Simulation summary

[hybrid DFT (HSE06)] Ba2AgCuP2 (P-6m2) (remark: doubtful): calculated lowest direct bandgap = 1.082 eV
[evGW0@PBEsol] thortveitite (Sc2Si2O7) (C2/m): calculated lowest direct bandgap = 8.002 eV
[SCAN] RbMgBi (P4/nmm): calculated lowest direct bandgap = 0.625 eV
[hybrid DFT (HSE06)] K2Cd2F4BrCl (I4mm): calculated lowest direct bandgap = 4.578 eV
[SCAN+rVV10] Pb5GeTe6 (C2/m): calculated lowest direct bandgap = 0.722 eV
[hybrid DFT (HSE06)] Na3Sr3AsSb2 (P-62m): calculated lowest direct bandgap = 1.611 eV
[DFT (PBEsol)] Ca2Pb3O8 (C2/m), at 10 GPa: calculated lowest direct bandgap = 1.705 eV
[DFT (r2SCAN)] Ga4Al2P3As3 (P-4m2), under uniaxial strain of +3% in the [100] direction: calculated lowest direct bandgap = 1.471 eV
[LAK] Ba2ZrTiN4 (P4mm), (001) in-plane biaxial strain of -1.2%: calculated lowest direct bandgap = 1.425 eV
[HSEsol] Bi3AsS2Se4 (Cm): calculated lowest direct bandgap = 0.774 eV
[PBEsol+SOC] KLiBe2Sb2 (P-3m1): calculated lowest direct bandgap = 0.952 eV
[DFT (r2SCAN)] MgZnSSe (P-4m2), +3% biaxial (001) strain at constant perpendicular cell length: calculated lowest direct bandgap = 2.486 eV
[DFT (PBEsol)] Mg3ZnO4 (Cmmm): calculated lowest direct bandgap = 3.376 eV
[GW (G₀W₀@r²SCAN)] Cd3S2Te (Imm2): calculated lowest direct bandgap = 1.552 eV
[B3PW91] stannite Cu2ZnGeSe4 (I-42m): calculated lowest direct bandgap = 1.108 eV; vs observed: Cu2ZnGeSe4 (I-4): band gap = 1.38 eV (powder, diffuse reflectance)
[HSE06+D3(BJ)] TiPtS3Se (P3m1), (0001) in-plane biaxial strain of -1.6%: calculated lowest direct bandgap = 0.983 eV